PBE run on ordered AlP0.5Sb0.5 (space group P3m1, no. 156) finished: volume = 25.2 Å³ per atom
PBEsol run on wurtzite CdS (space group P63mc, no. 186), biaxially strained by +0.5% in the (0001) plane finished: volume = 24.9 Å³ per atom; vs experiment: unstrained CdS (P63mc): volume = 25.12 Å³/atom (diffraction)
LDA run on antifluorite Rb2Se finished: volume = 39.4 Å³ per atom; vs experiment: volume = 42.97 Å³/atom (diffraction)
PET-OMat-S+D3(BJ) (machine-learned potential) run on ZnSe finished: volume = 22.7 Å³ per atom; vs experiment: volume = 22.76 Å³/atom (diffraction)
PBEsol run on NbW (space group P4/nmm, no. 129), superlattice, 4/4 stacking finished: volume = 16.5 Å³ per atom
PBEsol run on LiMgPdSb (space group F-43m, no. 216) finished: volume = 16.9 Å³ per atom
PET-OMAD-S (machine-learned potential) run on hcp Re (space group P63/mmc), +2.4% biaxial strain in the (0001) plane finished: volume = 14.9 Å³ per atom; vs experiment: unstrained Re (P63/mmc): volume = 14.71 Å³/atom (diffraction)
PET-OMAD-S (machine-learned potential) run on CdZnSe2 (space group P-4m2), -2% uniaxial strain along [001] finished: volume = 25.0 Å³ per atom
PBEsol run on ZrNbCN (space group I41md, no. 109) finished: volume = 11.5 Å³ per atom
LDA run on 3C-SiC, biaxially strained by -1.2% in the (001) plane finished: volume = 10.0 Å³ per atom; vs experiment: unstrained SiC (F-43m): volume = 10.35 Å³/atom (diffraction)
PBEsol run on cristobalite-like BPO4 finished: volume = 10.7 Å³ per atom; vs experiment: volume = 10.38 Å³/atom (diffraction)
PET-OMAD-S (machine-learned potential) run on CdSnS2 (space group P-4m2, no. 115) finished: volume = 28.8 Å³ per atom